DFT results

## NiAs-type manganese(II) selenide
DFT-r2SCAN results
cell volume per atom: 19.7 Å³/atom
measured: MnSe (P63mc): volume = 24.70 Å³/atom (diffraction)

## ordered WSe1.25Te0.75 [P3m1], -1.5% uniaxial strain along [1-100]
PBE+D3(BJ) results
cell volume per atom: 21.1 Å³/atom

## L12 PdCu3
PET-MAD-S 1.6 (machine-learned potential) results
cell volume per atom: 12.4 Å³/atom
measured: volume = 12.56 Å³/atom (diffraction)

## TaCrP8 [C2], +1% biaxial strain in the (001) plane
DFT-PBEsol results
cell volume per atom: 16.0 Å³/atom

## PdNi3Ge2Si2 [Pm]
DFT (LDA) results
cell volume per atom: 12.9 Å³/atom

## Tl3AsSe2S [Cm], +1.6% uniaxial strain along [001]
PET-OMAD-S (machine-learned potential) results
cell volume per atom: 27.2 Å³/atom

## SnGe3Te4 [C2/m], -1.6% uniaxial strain along [001]
DFT-PBEsol results
cell volume per atom: 26.7 Å³/atom

## CaF2-type nickel disilicide, -1.6% biaxial strain in the (110) plane
DFT (LDA) results
cell volume per atom: 12.6 Å³/atom
measured: unstrained NiSi2 (Fm-3m): volume = 13.17 Å³/atom (diffraction)

## SrGa2 (strontium digallide) [P6/mmm], -4.5% uniaxial strain along [1-100]
SCAN results
cell volume per atom: 24.9 Å³/atom

## ordered HgS0.5Se0.5 [R3m]
DFT-PBEsol results
remark: doubtful
cell volume per atom: 27.2 Å³/atom

## ordered Hf0.25Zr0.75Se2 [Pmmm]
DFT-PBE results
cell volume per atom: 23.6 Å³/atom

## Li2VBiO6 [R3], -1% biaxial strain in the (0001) plane
PET-OMAD-S (machine-learned potential) results
cell volume per atom: 10.8 Å³/atom